{"compound": "Ga4SnSb2Te", "space_group": "I-42m", "method": "HSEsol", "computed smallest direct band-gap energy Eg,dir [eV]": 0.81, "bandgap calculated with spin–orbit coupling (SOC) [eV]": 0.57, "crystal density [g/cm³]": 5.59, "formation energy with respect to competing phases [meV/atom]": 19}
{"compound": "In₃PS₃", "space_group": "Pmn2₁", "method": "DFT (r2SCAN)", "computed smallest direct band-gap energy Eg,dir [eV]": 1.19}
{"compound": "Ca₁₆N₇O₄₁Ta₇Zr₉", "space_group": "P1", "method": "hybrid DFT (HSE06)", "computed smallest direct band-gap energy Eg,dir [eV]": 3.50}
{"compound": "PtS2", "space_group": "R-3m", "method": "r2SCAN+rVV10", "computed smallest direct band-gap energy Eg,dir [eV]": 1.35}
{"compound": "SrMg3SnN4", "space_group": "Cm", "method": "r2SCANh", "computed smallest direct band-gap energy Eg,dir [eV]": 2.10, "bandgap calculated with spin–orbit coupling (SOC) [eV]": 2.08, "crystal density [g/cm³]": 4.41, "formation energy with respect to competing phases [meV/atom]": 36}
{"compound": "Ca₂HoMoO₆", "space_group": "P2₁/c", "method": "hybrid DFT (HSE06)", "remark": "4f levels left out", "computed smallest direct band-gap energy Eg,dir [eV]": 1.61}
{"compound": "Se₃TeZn₄", "space_group": "P-43m", "method": "r2SCAN+rVV10", "computed smallest direct band-gap energy Eg,dir [eV]": 1.57}
{"compound": "GaO₆TlZn₃", "space_group": "R3m", "method": "hybrid DFT (HSE06)", "computed smallest direct band-gap energy Eg,dir [eV]": 2.03, "bandgap calculated with spin–orbit coupling (SOC) [eV]": 2.00}
{"compound": "Ag₂GaInTe₄", "space_group": "I-4", "method": "DFT (r2SCAN)", "computed smallest direct band-gap energy Eg,dir [eV]": 0.66, "experimental value": "AgGa0.5In0.5Te2 (alloy, I-42d): band gap = 1.12 eV (film, 295 K, optical absorption edge)"}
{"compound": "CaGa₂O₄ (calcium gallate)", "space_group": "P2₁", "method": "hybrid DFT (HSE06)", "computed smallest direct band-gap energy Eg,dir [eV]": 4.76}
{"compound": "Bi₄STe₅", "space_group": "Cm", "method": "hybrid DFT (HSE06)", "computed smallest direct band-gap energy Eg,dir [eV]": 0.86}
{"compound": "Sc₂SnTe₄", "space_group": "C2/m", "method": "hybrid DFT (HSE06)", "computed smallest direct band-gap energy Eg,dir [eV]": 0.98}
{"compound": "CaO₆PbTi₂", "space_group": "Pmc2₁", "method": "hybrid DFT (HSE06)", "computed smallest direct band-gap energy Eg,dir [eV]": 3.55, "bandgap calculated with spin–orbit coupling (SOC) [eV]": 3.32}
{"compound": "CuInMg₂S₄", "space_group": "Pmn2₁", "method": "hybrid DFT (HSE06)", "computed smallest direct band-gap energy Eg,dir [eV]": 2.43}
{"compound": "MnCN2", "space_group": "R-3m", "method": "hybrid DFT (HSE06)", "computed smallest direct band-gap energy Eg,dir [eV]": 3.83}
{"compound": "CdCu₂SeSnTe₃", "space_group": "Cm", "method": "hybrid DFT (HSE06)", "computed smallest direct band-gap energy Eg,dir [eV]": 0.68, "crystal density [g/cm³]": 5.86, "formation energy with respect to competing phases [meV/atom]": 9}
{"compound": "Al₂Ge₂O₇", "space_group": "C2/c", "method": "hybrid DFT (HSE06)", "computed smallest direct band-gap energy Eg,dir [eV]": 5.69, "bandgap calculated with spin–orbit coupling (SOC) [eV]": 5.69}
{"compound": "scheelite-type BaWO4", "space_group": "I41/a", "method": "hybrid DFT (HSE06)", "computed smallest direct band-gap energy Eg,dir [eV]": 6.39}
{"compound": "scheelite-type strontium tungstate", "method": "hybrid DFT (HSE06)", "computed smallest direct band-gap energy Eg,dir [eV]": 6.18, "bandgap calculated with spin–orbit coupling (SOC) [eV]": 6.13, "crystal density [g/cm³]": 6.27, "formation energy with respect to competing phases [meV/atom]": -134, "experimental value": "density = 6.35 g/cm³ (scheelite, calculated from X-ray cell)"}
{"compound": "Ba3Ge2B6O16", "space_group": "P-1", "method": "hybrid DFT (HSE06)", "computed smallest direct band-gap energy Eg,dir [eV]": 6.36, "bandgap calculated with spin–orbit coupling (SOC) [eV]": 6.24}
{"compound": "Cu3VO4", "space_group": "Cm", "system": "no spin", "method": "r2SCAN+U", "computed smallest direct band-gap energy Eg,dir [eV]": 1.71, "experimental value": "Cu3VO4 (I-42m): optical gap = 1.17 eV (roughly, at an unstated temperature, by diffuse reflectance, on a powder)"}
{"compound": "InS₃Sc", "space_group": "R3c", "method": "hybrid DFT (HSE06)", "computed smallest direct band-gap energy Eg,dir [eV]": 2.73, "bandgap calculated with spin–orbit coupling (SOC) [eV]": 2.71}
{"compound": "erbium hafnate pyrochlore", "method": "hybrid DFT (HSE06)", "remark": "4f levels left out", "computed smallest direct band-gap energy Eg,dir [eV]": 4.44}
{"compound": "As₄CdIn₄Se", "space_group": "R3m", "method": "r2SCAN+rVV10", "computed smallest direct band-gap energy Eg,dir [eV]": 0.14}